Computed values

crystal & symmetry & method & remark & result & experimental value \\
\hline
Ti3NiS6 & R-3 & GFN1-xTB (tight binding) & doubtful: it relaxed to a cell whose proportions differ from the given one's by over 8% & volume 17.1 A^3/atom & volume = 16.95 Å³/atom (diffraction) \\
Au2Cu2O3 & I4_1/amd & mBEEF & - & DOS spin polarization near EF -9.06 % & - \\
CaMg2Hf9P3 & P-3m1 & MACE-MPA-0 (machine-learned potential) & - & volume 22.8 A^3/atom & - \\
WTa5Al2 & P-4m2 & DFT-HSE06 & - & D(E) averaged from about 0.2 eV below to about 0.2 eV above EF 1.105 states/eV per atom & - \\